Computed values

formula; space group; case; method; remark; result; measured
trigonal Pt₃SSe₅; P31m; -; rev-vdW-DF2; -; E_form -0.39 eV atom⁻¹; -
cubic NbIrPb; F4̄3m; -; DFT (r2SCAN); -; average electron effective mass 0.26 m0; -
tetragonal NbCu₃; I4/mmm; -; MACE-MPA-0 (machine-learned potential); -; E_form 0.11 eV atom⁻¹; -
hexagonal Nb₅Ta; P6̄2m; lattice parameters set to Hf₅Ta values; DFT (r2SCAN); -; "mean nearest-neighbour (NN) spacing 3.068 angstrom; average of the 12 shortest interatomic distances from the Nb site 3.132 angstrom"; -
ZrCo2Al; Fm-3m; -; PET-OMat-S (machine-learned potential); -; "Hill shear modulus 75.97 GPa; VRH-averaged elastic modulus E 195.9 GPa; elastic stiffness coefficient c11 245.2 GPa; elastic stiffness coefficient c12 110.3 GPa; elastic stiffness coefficient c44 82.23 GPa; ν (Hill average) 0.290"; -
tetragonal Ba₂In₅Al₃; P4̄m2; external pressure of 2 GPa; DFT (r2SCAN); -; "a 4.770 angstrom; lattice parameter c 11.62 angstrom; crystal density 5.838 g cm⁻³; mean nearest-neighbour (NN) spacing 2.943 angstrom; shortest center-to-vertex distance in the Al coordination polyhedron 2.695 angstrom; largest Al–ligand distance in the first coordination shell 2.768 angstrom"; -
orthorhombic CrCo₅; Amm2; -; MACE-MPA-0 (machine-learned potential); -; E_form 0.05 eV atom⁻¹; -
hexagonal CoNi₃; P6̄m2; ε_biax = +1% in the (0001) plane; hybrid DFT (HSE06); -; net magnetic moment μ 1.11 μ_B/atom; unstrained CoNi3 (alloy, Fm-3m): saturation moment per atom 0.9625 μB (magnetic induction)
Ga₂SeS; -; 2D form; DFT (PBEsol); doubtful; E_vac − E_CBM 3.62 eV; -
CdHg2Zn2S5; R3m; at 4 GPa; hybrid DFT (HSE06); -; average electron effective mass 0.15 m0; -
cubic LiS₂; Pa3̄; -; DFT (PBEsol); -; D(E) averaged from about 0.4 eV below to about 0.4 eV above E_F 0.849 states/eV per atom; -
Au2Ni3B2; C2/m; -; DFT (PBEsol); -; cell volume per atom 10.8 Å3/atom; -
Ba2CuO2F; R-3m; -; SevenNet-0 (machine-learned potential); -; "elastic stiffness coefficient c44 14.02 GPa; ν (Hill average) 0.403; polycrystalline longitudinal sound velocity 3.450 km/s; aggregate shear-wave velocity V_S 1.389 km/s; elastic-constant Debye temperature T_D 165.8 K"; -
tetragonal WCo₄Al₅; P4/mmm; -; DFT (PBEsol); -; E_form -0.46 eV atom⁻¹; -
trigonal Ca₆SbP₅; P31m; -; hybrid DFT (HSE06); -; calculated minimum direct energy gap 1.660 eV; -
tetragonal Pb₂CdSnS₄; I4/mmm; -; DFT (PBEsol); -; E_form -0.50 eV atom⁻¹; -